crystal	space group	case	functional	remark	highest zone-center phonon [cm⁻¹]	observed
intermetallic Fe3PtPd	P4mm	-	MACE-MPA-0 (machine-learned potential)	without LO-TO splitting	234	-
AlBN2	P-6m2	-	LDA	without LO-TO splitting	1257	-
ordered AlP0.5Sb0.5	R3m	-	PET-OMat-S (machine-learned potential)	without LO-TO splitting	404	-
strontium manganese bismuth oxide Sr2MnBiO6	Fm-3m	-	PET-OMat-S (machine-learned potential)	without LO-TO splitting	536	-
TiAg3	Pm-3m	-	PBE	without LO-TO splitting	174	-
scandium aluminum nitride Sc2AlN3	I4/mmm	-	LDA	without LO-TO splitting	725	-
HfO2	P42/nmc	-1% biaxial strain in the (001) plane	PBEsol	without LO-TO splitting	696	unstrained HfO2 (P21/c): highest zone-centre phonon 773 cm⁻¹ (Raman scattering)
BaCo2CN	Fmmm	-	MACE-MPA-0 (machine-learned potential)	without LO-TO splitting	683	-
intermetallic VNi2	I4/mmm	on the lattice of TaNi2	PBE	without LO-TO splitting	218	-
Zn4S3Se	P3m1	at 4.5 GPa	PBEsol	without LO-TO splitting	359	-
SiGe	Pmma	-1.2% biaxial strain in the (100) plane	Tersoff (force field)	without LO-TO splitting	519	Si0.5Ge0.5 (diamond-type random alloy, Fd-3m): highest zone-centre phonon 490 cm⁻¹ (film, 300 K, Raman scattering)
magnesium gold tin sulfide MgAu2SnS4	I-4	-	PET-OMAD-S (machine-learned potential)	without LO-TO splitting	334	-
delafossite LaCuO2	-	-	PBEsol	without LO-TO splitting	648	highest zone-centre phonon 652 cm⁻¹ (3-layer polytype, powder, Raman)
titanium aluminum nitride TiAl3N4	P-43m	-	PET-MAD-S 1.6 (machine-learned potential)	without LO-TO splitting	744	-
Al3B3N4P2	Cm	-	PET-OMAD-S (machine-learned potential)	without LO-TO splitting	1327	-
alpha-gallium(III) nitride	-	-	MACE-MPA-0 (machine-learned potential)	without LO-TO splitting	652	highest zone-centre phonon 692 cm⁻¹ (300 K, inelastic x-ray scattering)